PBEsol run on Heusler LiAg2Sn finished: lattice constant a = 6.548 Å, crystallographic density D_x = 8.077 g/cm^3, mean nearest-neighbour distance = 2.835 Å [measured: a = 6.592 Å (293 K, diffraction)]
r²SCAN run on Nowotny–Juza lithium zinc phosphide finished: lattice constant a = 5.703 Å, crystallographic density D_x = 3.700 g/cm^3, mean nearest-neighbour distance = 2.469 Å [measured: a = 5.78 Å (antifluorite type)]
PBEsol run on RhAl (space group R-3m) finished: lattice constant a = 4.202 Å, c-axis length = 5.152 Å, crystallographic density D_x = 8.214 g/cm^3, mean nearest-neighbour distance = 2.573 Å, average distance from Rh to its 8 nearest neighbors = 2.574 Å [measured: RhAl (Pm-3m): density = 8.1 g/cm³ (X-ray)]
rev-vdW-DF2 run on BN (boron nitride) (space group P-6m2, No. 187), at 3 GPa finished: lattice constant a = 2.506 Å, c-axis length = 6.134 Å, crystallographic density D_x = 2.471 g/cm^3, mean nearest-neighbour distance = 1.447 Å, d_min(N–first shell) = 1.447 Å, longest N–neighbour distance in the first coordination sphere = 1.447 Å [measured: BN (phase not stated) at ambient pressure: density = 2.2 g/cm³ (293 K); BN (α, hexagonal, P-6m2) at ambient pressure: a = 2.504, c = 6.661 Å]
PBEsol run on Pb2SnS2Se (space group I4/mmm), +1.5% biaxial strain in the (001) plane finished: lattice constant a = 4.241 Å, c-axis length = 17.69 Å, crystallographic density D_x = 7.057 g/cm^3, mean nearest-neighbour distance = 2.928 Å, d_min(S–first shell) = 2.886 Å, longest S–neighbour distance in the first coordination sphere = 3.001 Å
PBEsol run on Nb2WCN2 (space group P3m1) finished: lattice constant a = 2.923 Å, c-axis length = 8.567 Å, crystallographic density D_x = 10.73 g/cm^3, mean nearest-neighbour distance = 2.187 Å
PBEsol run on α-Ti (space group P63/mmc), at 12 GPa finished: lattice constant a = 2.817 Å, c-axis length = 4.464 Å, crystallographic density D_x = 5.183 g/cm^3, mean nearest-neighbour distance = 2.762 Å, d_min(Ti–first shell) = 2.762 Å, longest Ti–neighbour distance in the first coordination sphere = 2.817 Å [measured: Ti (hcp, P63/mmc) at ambient pressure: a = 2.95, c = 4.69 Å (293 K, derived from rounded cell volume and c/a); Ti (hexagonal, P63/mmc) at ambient pressure: density = 4.54 g/cm³]
PBEsol run on zinc-blende cadmium(II) selenide (space group F-43m, No. 216) finished: lattice constant a = 6.090 Å, crystallographic density D_x = 5.627 g/cm^3, mean nearest-neighbour distance = 2.637 Å, average distance from Se to its 4 nearest neighbors = 2.637 Å [measured: a = 6.077 Å (zinc blende, perpendicular to surface, X-ray diffraction), density = 5.74 g/cm³ (zincblende, 300 K)]
PBEsol run on α-Ga2O3 (space group R-3c) finished: lattice constant a = 5.006 Å, c-axis length = 13.46 Å, crystallographic density D_x = 6.394 g/cm^3, mean nearest-neighbour distance = 1.932 Å, d_min(Ga–first shell) = 1.932 Å, longest Ga–neighbour distance in the first coordination sphere = 2.081 Å [measured: a = 4.982, c = 13.433 Å (powder), density = 6.4762 g/cm³ (α (corundum), 297 K, X-ray density)]
PBEsol run on AlBN2 (space group R3m, No. 160), under biaxial strain of -1% in the (11-20) plane finished: lattice constant a = 2.831 Å, c-axis length = 13.88 Å, crystallographic density D_x = 3.376 g/cm^3, mean nearest-neighbour distance = 1.627 Å, d_min(Al–first shell) = 1.797 Å, longest Al–neighbour distance in the first coordination sphere = 1.865 Å
PBEsol run on CrB-type nickel monoboride, under biaxial strain of +2% in the (001) plane finished: lattice constant a = 2.952 Å, cell parameter along the b axis = 7.448 Å, c-axis length = 2.912 Å, crystallographic density D_x = 7.209 g/cm^3, mean nearest-neighbour distance = 1.950 Å, d_min(Ni–first shell) = 2.121 Å [measured: NiB (oC8, Cmcm): a = 2.93 Å (on the paper's own axes); unstrained NiB (CrB type, Cmcm): density = 7.13 g/cm³]
PBEsol run on GaAlN2 (space group P3m1, No. 156), under biaxial strain of +1% in the (11-20) plane finished: lattice constant a = 3.167 Å, c-axis length = 5.151 Å, crystallographic density D_x = 4.666 g/cm^3, mean nearest-neighbour distance = 1.919 Å, d_min(Ga–first shell) = 1.941 Å, longest Ga–neighbour distance in the first coordination sphere = 1.975 Å
PBEsol run on TiSiC2 (space group P3m1, No. 156), under uniaxial strain of +1% in the [0001] direction finished: lattice constant a = 3.232 Å, c-axis length = 5.108 Å, crystallographic density D_x = 3.594 g/cm^3, mean nearest-neighbour distance = 1.916 Å, d_min(Ti–first shell) = 1.964 Å, longest Ti–neighbour distance in the first coordination sphere = 2.112 Å
PBEsol run on Al2NP (space group R3m, No. 160) finished: lattice constant a = 3.447 Å, c-axis length = 17.44 Å, crystallographic density D_x = 2.747 g/cm^3, mean nearest-neighbour distance = 2.027 Å
PBEsol run on AuPd2InSn2 (space group P-3m1) finished: lattice constant a = 4.584 Å, c-axis length = 6.387 Å, crystallographic density D_x = 10.89 g/cm^3, mean nearest-neighbour distance = 2.791 Å
PBEsol run on cubic KSF, at 6 GPa finished: lattice constant a = 7.626 Å, crystallographic density D_x = 3.299 g/cm^3, mean nearest-neighbour distance = 1.921 Å, d_min(K–first shell) = 2.704 Å, longest K–neighbour distance in the first coordination sphere = 2.704 Å, ΔV/V_0 = -15.68 % [measured: K2SiF6 (K2PtCl6 type, Fm-3m) at ambient pressure: a = 8.17 Å; K2SiF6 (cubic, Fm-3m) at ambient pressure: density = 2.66 g/cm³]